{"compound": "Hf₂CuAl", "space_group": "Amm2, No. 38", "method": "DFT (r2SCAN)", "ρλ along the worst axis [×10⁻¹⁶ Ω m²]": 19.8}
{"compound": "RbAg₃Te₂", "space_group": "C2/m, No. 12", "method": "r²SCAN+rVV10", "remark": "elastically unstable", "elastic constant C46 [GPa]": 9.6}
{"compound": "ZnBeTe₂", "space_group": "Pmn2₁, No. 31", "method": "r²SCAN+rVV10", "B0 [GPa]": 56}
{"compound": "LiBBr₄", "space_group": "P-42c, No. 112", "method": "r²SCAN with spin–orbit coupling", "spin-splitting energy ΔE (VB) [meV]": 0.00, "magnitude of the conduction-band spin splitting [meV]": 0.00}
{"compound": "ScAu₂Sn", "space_group": "Fm-3m, No. 225", "method": "DFT (r2SCAN)", "E_form [eV per atom]": -0.6}
{"compound": "Ra₂GdOsO₆", "space_group": "Fm-3m, No. 225", "method": "DFT (r2SCAN)", "Gd-site μ_spin magnitude (incl. SOC) [μB]": 6.80, "Os-site μ_spin magnitude (incl. SOC) [μB]": 1.31}
{"compound": "Sr₂IrPdGa₄", "space_group": "Amm2, No. 38", "method": "DFT (r2SCAN)", "calculated VBM–CBM gap [eV]": 0.0}
{"compound": "Ag₃ZnAl₂", "space_group": "Pmmn, No. 59", "method": "DFT (r2SCAN)", "real dielectric function ε1(633 nm)": -11, "ε2 at 633 nm": 28}
{"compound": "α-CaCr₂O₄", "measured": "Curie-Weiss temperature = -564 K (from a Curie–Weiss fit, on a single crystal)", "method": "DFT (r2SCAN)", "Curie-Weiss temperature θCW [K]": -304}
{"compound": "Li4FeRuO6", "space_group": "C2", "system": "99Ru Mössbauer spectrum", "method": "DFT (r2SCAN)", "Ru isomer shift relative to Ru metal [mm/s]": 0.05, "quadrupole coupling eQV_zz at the Ru site [mm/s]": -0.07, "EFG tensor eigenvalue Vzz for Ru [×10²¹ V/m²]": -0.94, "electric field gradient asymmetry η at the ruthenium nucleus": 0.01}
{"compound": "YMnNiC₂", "space_group": "I-4m2, No. 119", "method": "DFT (r2SCAN)", "normalized first moment of the occupied C 2p projected density of states about EF [eV]": -4.68}
{"compound": "TlInCr₂O₈", "space_group": "P-3m1, No. 164", "method": "DFT (r2SCAN)", "electron effective mass [m0]": 5.60}
{"compound": "Mg₈Rh₂Zn", "space_group": "C2/m, No. 12", "method": "DFT (r2SCAN)", "real dielectric function ε1(633 nm)": -9.4, "ε2 at 633 nm": 24}
{"compound": "BaZn₂(SeO₃)₂Cl₂", "space_group": "R-3m, No. 166", "method": "DFT (r2SCAN)", "electron effective mass for density of states calculations [m0]": 5.8, "electron effective density of states (Nc) at room temperature [cm^-3]": 3.5e+20, "E_CB2 − E_CB1 [eV]": 0.33, "mh [m0]": 1.7, "mdh* [m0]": 4.4, "effective density of states at the valence band edge at room temperature [cm^-3]": 2.3e+20}
{"compound": "YMo₂Si₂C", "space_group": "P4/mmm, No. 123", "method": "DFT (r2SCAN)", "E_form [eV per atom]": -0.5}
{"compound": "Ta₄CoAs", "space_group": "I422, No. 97", "method": "DFT (r2SCAN)", "modulus of hydrostatic compression [GPa]": 225}
{"compound": "Tl2Ca3Cl8", "space_group": "C2/m", "method": "r²SCAN shifted to the HSE06 gap with spin–orbit coupling", "refractive index in the long-wavelength limit": 1.74, "high-frequency dielectric constant": 3.03, "refractive index at a wavelength of 589 nm": 1.78, "static electronic birefringence": 0.019, "Δn(589 nm)": 0.022, "Abbe number": 29}
{"compound": "C4H6AgN3O3S", "space_group": "P-1", "method": "r²SCAN with spin–orbit coupling", "spin-splitting energy ΔE (VB) [meV]": 0.00, "linear spin-splitting coefficient for holes [eV Å]": 0.00, "magnitude of the conduction-band spin splitting [meV]": 0.00, "spin-splitting coefficient αCB [eV Å]": 0.00}
{"compound": "Cs₂ZnV₃F₁₂", "space_group": "R-3m, No. 166", "method": "r²SCAN+U", "N_3d(EF) of Zn in states/(eV·Zn atom)": 0.001, "N_3d(EF) of V in states/(eV·V atom)": 1.40, "N_2p(EF) of F in states/(eV·F atom)": 0.041}
{"compound": "orthorhombic SmCrO₃", "method": "r²SCAN+U", "elastic constant C44 [GPa]": 97.1, "elastic constant C55 [GPa]": 119, "elastic constant C66 [GPa]": 117}
{"compound": "Mg₂CuGa₆", "space_group": "C2/m, No. 12", "method": "DFT (r2SCAN)", "elastic constant C46 [GPa]": -6.2}
{"compound": "La4SbPTe2", "space_group": "P2/m", "method": "r²SCAN+rVV10", "5d orbital population per La atom (occupied states)": 2.1, "4f orbital population per La atom (occupied states)": 0.2, "normalized first moment of the occupied La 4f projected density of states about EF [eV]": -2.14, "5s orbital population per Sb atom (occupied states)": 1.4, "normalized first moment of the occupied Sb 5s projected density of states about EF [eV]": -9.24, "5p orbital population per Sb atom (occupied states)": 3.7}
{"compound": "Zr₄AuGaN₂", "space_group": "P-6m2, No. 187", "method": "DFT (r2SCAN)", "average volume per atom [Å³ per atom]": 16}
{"compound": "Sr₂Pd₆Ge", "space_group": "C2/m, No. 12", "method": "DFT (r2SCAN)", "Im ε_inter at ħω = 3 eV": 9.3, "Im ε_inter at ħω = 5 eV": 5.3}